{"compound": "Ga3InO6", "space_group": "Cm", "system": "pressure: 4 GPa", "method": "GGA-PBE", "unit-cell edge length a [Å]": 11.36, "lattice parameter b [Å]": 3.129, "unit-cell edge length c [Å]": 6.552, "mass per unit volume [g/cm^3]": 6.226, "average distance from each atom to its closest neighbor [Å]": 1.922, "In-site bond length averaged over the 4 nearest neighbours [Å]": 2.088}
{"compound": "SrAl2SnO6", "space_group": "I-42m", "method": "MACE-MPA-0+D3(BJ) (machine-learned potential)", "average volume per atom [Å^3/atom]": 10}
{"compound": "LiCaHGeO4", "space_group": "P21", "method": "rSCAN", "average electron effective mass [m₀]": 0.48}
{"compound": "Tl3VSe4", "space_group": "I-43m", "method": "PET-MAD-S 1.6 (machine-learned potential)", "average volume per atom [Å^3/atom]": 30}
{"compound": "LuAsSe2Te2", "space_group": "P-6m2", "method": "RPBE", "D(E) averaged from about 0.2 eV below to about 0.2 eV above EF [states/eV per atom]": 0.736}
{"compound": "Ni3Cu5", "space_group": "P2/m", "system": "biaxially strained by -0.75% in the (010) plane", "method": "SevenNet-0 (machine-learned potential)", "energy relative to the unstrained structure [meV per atom]": 0.793, "average in-plane stress (tensile positive) [GPa]": -1.478}
{"compound": "Mg2Zn2S3Se", "space_group": "P3m1", "system": "biaxially strained by +2.4% in the (10-10) plane", "method": "revPBE+SOC", "average electron effective mass [m₀]": 0.20}
{"compound": "Pt4GeSi3", "space_group": "Pm", "system": "+1% strain along [010], no Poisson relaxation", "method": "GGA-PBEsol", "average distance from each atom to its closest neighbor [Å]": 2.432, "shortest Pt–neighbor distance in the first coordination shell [Å]": 2.407, "longest center-to-vertex distance in the Pt coordination polyhedron [Å]": 2.992}
{"compound": "Co2Ni2GeSi3", "space_group": "Pm", "method": "rSCAN", "remark": "doubtful: it includes the strain energy of another functional's geometry", "E_f [eV/atom]": -0.4}
{"compound": "FePtNi3", "space_group": "I4mm", "method": "EAM (force field)", "elastic tensor component C44 [GPa]": 108.6}
{"compound": "Ac2ZnSn", "space_group": "Fm-3m", "system": "biaxially strained by -1% in the (001) plane", "method": "r²SCAN", "remark": "without LO-TO splitting", "top zone-centre optical mode [1/cm]": 113}
{"compound": "In2GaPSb2", "space_group": "I-4m2", "system": "-1% uniaxial strain along [001]", "method": "PET-OMAD-S (machine-learned potential)", "average volume per atom [Å^3/atom]": 29}
{"compound": "PbCdSeTe", "space_group": "R3m", "system": "-2.4% biaxial strain in the (10-10) plane", "method": "GGA-PBE", "average volume per atom [Å^3/atom]": 29}
{"compound": "Ga3SbAs2", "space_group": "P3m1", "method": "LDA", "average volume per atom [Å^3/atom]": 24}
{"compound": "AgSbOS", "space_group": "P3m1", "method": "MACE-MPA-0 (machine-learned potential)", "wavenumber of the lowest-lying optical phonon at the Brillouin zone centre (negative if imaginary) [1/cm]": -133.4}
{"compound": "wurtzite indium antimonide", "space_group": "P63mc", "method": "GGA-PBE", "remark": "doubtful", "elastic tensor component C44 [GPa]": 15.52, "isotropic Poisson ratio (VRH)": 0.285, "hardness (Vickers, empirical estimate) [GPa]": 2.777, "isotropic aggregate VP [km s⁻¹]": 3.373, "S-wave velocity of the polycrystalline material [km s⁻¹]": 1.849, "elastic-constant Debye temperature TD [K]": 185.0, "lab value": "InSb (F-43m): Poisson's ratio 0.298 (isotropic average of measured elastic constants), Knoop hardness 2.2 GPa, longitudinal speed of sound 3.59 km/s (293 K), transverse speed of sound 1.91 km/s (293 K); InSb (zincblende, F-43m): Debye temperature 200 K (0 K)"}